DFT results

Crystal; Space group; System; Method; Remark; Result; experimental value
Lu2AlNbO7; Cm; -; AK13; -; "calculated widest DOS gap near the Fermi level E_F 4.411 eV; calculated occupied-unoccupied gap 4.411 eV"; -
HgZn7S8; Cm; neutral Cu interstitial, 32-atom cell; r²SCAN+D4+SOC; -; "calculated widest DOS gap near the Fermi level E_F 1.126 eV; calculated occupied-unoccupied gap 0.000 eV"; -
GaAl5P3Sb3; #25; -; DFT-HSE06; -; "calculated widest DOS gap near the Fermi level E_F 0.768 eV; calculated occupied-unoccupied gap 0.768 eV"; -
SeS; #1; Se-site Cl (site 1 of 3), site fraction 1/12; GW (G0W0 from r²SCAN); doubtful; calculated widest DOS gap near the Fermi level E_F 1.259 eV; -
alpha-quartz GeO2; P3121; Ni substituting for Ge, 16.7% Ni; LAK; doubtful; calculated widest DOS gap near the Fermi level E_F 1.457 eV; undoped GeO2 (hexagonal, quartz type, P3121): band gap = 6.6 eV
ordered MgAl1.5Ga0.5O4; #8; -; DFT-HSE06; -; "calculated widest DOS gap near the Fermi level E_F 5.916 eV; calculated occupied-unoccupied gap 5.916 eV"; -
TiSiC2; #160; -; optB86b-vdW; -; "calculated widest DOS gap near the Fermi level E_F 1.050 eV; calculated occupied-unoccupied gap 1.050 eV"; -
Hg2Zn4S3Se3; P1; -; DFT-r2SCAN; -; "calculated widest DOS gap near the Fermi level E_F 0.871 eV; calculated occupied-unoccupied gap 0.871 eV"; -
LaSe2; #12; -; PBEsol0; -; "calculated widest DOS gap near the Fermi level E_F 2.617 eV; calculated occupied-unoccupied gap 2.617 eV"; LaSe2 (P21/c): band gap = 1.06 eV (film, optical transmission)
La2CN3Cl; #65; neutral C self-interstitial, 28-atom supercell; DFT-HSE06; -; "calculated widest DOS gap near the Fermi level E_F 2.089 eV; calculated occupied-unoccupied gap 2.089 eV"; -
Mg2GeO4; #141; -; r²SCAN0; -; "calculated widest DOS gap near the Fermi level E_F 6.455 eV; calculated occupied-unoccupied gap 6.455 eV"; Mg2GeO4 (spinel, Fd-3m): optical gap = 5.1 eV (film, spectroscopic ellipsometry)
Cd5B3O9F; Cm; neutral B vacancy (site 2 of 2), 36-atom cell; r²SCAN0; doubtful; calculated widest DOS gap near the Fermi level E_F 3.467 eV; -
Cs2ZrSe3; #63; Zr-site Nb, site fraction 1/4; TM; doubtful; calculated widest DOS gap near the Fermi level E_F 0.924 eV; -
fergusonite YNbO4; -; Nb-site Au, site fraction 1/8; DFT-HSE06; -; "calculated widest DOS gap near the Fermi level E_F 3.051 eV; calculated occupied-unoccupied gap 3.051 eV"; undoped YNbO4 (C2/c): band gap = 4.1 eV
CuGaSiO4; I212121; Ge substituting for Si, 1 in 4; DFT-r2SCAN; -; "calculated widest DOS gap near the Fermi level E_F 0.446 eV; calculated occupied-unoccupied gap 0.446 eV"; -
ZrSe2Br2; #2; neutral Br self-interstitial, 30-atom supercell; DD-r²SCANH; doubtful; calculated widest DOS gap near the Fermi level E_F 1.265 eV; -
Sr4As2Te; #141; neutral Te-on-As antisite, 28-atom supercell; mBEEF; -; "calculated widest DOS gap near the Fermi level E_F 1.792 eV; calculated occupied-unoccupied gap 0.000 eV"; -
Ba2BiTaO6; #148; Bi-site Nb, site fraction 1/4; DFT-PBEsol; -; "calculated widest DOS gap near the Fermi level E_F 1.471 eV; calculated occupied-unoccupied gap 0.000 eV"; Ba2BiTaO6 (R-3): band gap = 3.2 eV (film, 40 nm, optical absorption)
Cs4KLiFe2F12; R-3m; Pb substituting for Fe, 1 in 4; DFT-PBEsol; -; "calculated widest DOS gap near the Fermi level E_F 1.564 eV; calculated occupied-unoccupied gap 0.180 eV"; -
CsFeMo2O8; #147; neutral Fe-on-Mo antisite, 36-atom supercell; DFT-HSE06; not the ground state; "calculated widest DOS gap near the Fermi level E_F 3.177 eV; calculated occupied-unoccupied gap 3.177 eV; net μ_spin per cell 17 μB; highest spin moment of any atom 4.177 μB"; -
MgZn5S3Se3; #8; -; PBEsol+U; -; "calculated widest DOS gap near the Fermi level E_F 1.943 eV; calculated occupied-unoccupied gap 1.943 eV"; -
keatite (SiO2); #96; -; DFT-HSE06; -; "calculated widest DOS gap near the Fermi level E_F 7.556 eV; calculated occupied-unoccupied gap 7.556 eV"; SiO2 (phase not stated): band gap = 9.0 eV (indirect)
FrAuSe; #63; Au-site Hg, x_Hg = 25%; DFT-r2SCAN; -; "calculated widest DOS gap near the Fermi level E_F 0.717 eV; calculated occupied-unoccupied gap 0.000 eV"; -
Fr5HF4; #87; neutral vacant F site, 30-atom supercell; DFT-HSE06; -; "calculated widest DOS gap near the Fermi level E_F 2.489 eV; calculated occupied-unoccupied gap 0.667 eV; net μ_spin per cell 1 μB; highest spin moment of any atom 0.022 μB"; -